With r2SCAN+U, we obtain for PaLuCeO₆ (Cmcm, orthorhombic) a bulk modulus of 208 GPa. With r2SCAN+rVV10, we obtain for ThBaAs₂ (R-3m, rhombohedral) a bulk modulus of 63 GPa. Calculations on Hg₂BaAg₂O₄ (P4/nbm, tetragonal) with r2SCAN yield a bulk modulus of 58 GPa. Calculations on Cd₃Sc (P6₃/mmc, hexagonal) with r2SCAN yield a bulk modulus of 70 GPa. With r2SCAN, we obtain for TiUPa (P6₃/mmc, hexagonal) a bulk modulus of 98 GPa. With r2SCAN+rVV10, we obtain for MgAu7Sb (Amm2) a bulk modulus of 121 GPa. Calculations on Gd3Ir2In3Bi (P-6) with r2SCAN yield a bulk modulus of 93 GPa. Calculations on Fe₂CeSi₂ (I4/mmm, tetragonal) with r2SCAN yield a bulk modulus of 94 GPa. With PBE, we obtain for LiSi₂BO₆ (I-42d, tetragonal) a bulk modulus of 66 GPa. With r2SCAN, we obtain for CrMoF6 (Fm-3m) a bulk modulus of 114 GPa. Calculations on Os₄CaSrAs₄ (Cmmm, orthorhombic) with r2SCAN yield a bulk modulus of 72 GPa. Calculations on AlBe₂Ni₅ (P4/mmm, tetragonal) with r2SCAN yield a bulk modulus of 200 GPa. Calculations on ZnAuLaGe (Cmcm, orthorhombic) with r2SCAN yield a bulk modulus of 87 GPa. Calculations on Tl2PoSe4 (C2/m) with r2SCAN+rVV10 yield a bulk modulus of 29 GPa. Calculations on platinum monoboride (PtB) (P6₃/mmc, hexagonal) with PBE yield a bulk modulus of 260 GPa. Calculations on Gd2FeB6 (Pmma) with PBE yield a bulk modulus of 181 GPa. Calculations on Ir₄ScYB₄ (F222, orthorhombic) with r2SCAN yield a bulk modulus of 211 GPa. Calculations on Tl₄Ge₃Te₈ (C2, monoclinic) with r2SCAN+rVV10 yield a bulk modulus of 22 GPa. Calculations on AlCoHgO₄ (Imma, orthorhombic) with PBE yield a bulk modulus of 170 GPa. Calculations on BaFe2P2 (I4/mmm) with r2SCAN yield a bulk modulus of 63 GPa. Calculations on IrRh₃Eu₂As₄ (P-4m2, tetragonal) with r2SCAN yield a bulk modulus of 88 GPa. Calculations on scheelite scandium orthovanadate with r2SCAN yield a bulk modulus of 174 GPa. When ScVO4 (zircon, I41/amd) is measured, the bulk modulus is 178 GPa (300 K, high-pressure powder XRD). With r2SCAN+rVV10, we obtain for K2Al2As2O7 (Cm) a bulk modulus of 36 GPa. With r2SCAN+rVV10, we obtain for SrTh2GeSe3 (Cc) a bulk modulus of 71 GPa. With r2SCAN+rVV10, we obtain for thallium(I) metavanadate (TlVO₃) (Pbcm, orthorhombic) a bulk modulus of 41 GPa. With PBE, we obtain for NaB₂F₇ (Pnn2, orthorhombic) a bulk modulus of 6 GPa. With r2SCAN+rVV10, we obtain for CdPO₃ (R-3, rhombohedral) a bulk modulus of 49 GPa. Calculations on AlSbOF₄ (Cc, monoclinic) with r2SCAN yield a bulk modulus of 40 GPa. With r2SCAN, we obtain for CuTi₂ScB₄ (Pmm2, orthorhombic) a bulk modulus of 180 GPa. With r2SCAN, we obtain for SnAu₂Na (Cmcm, orthorhombic) a bulk modulus of 62 GPa.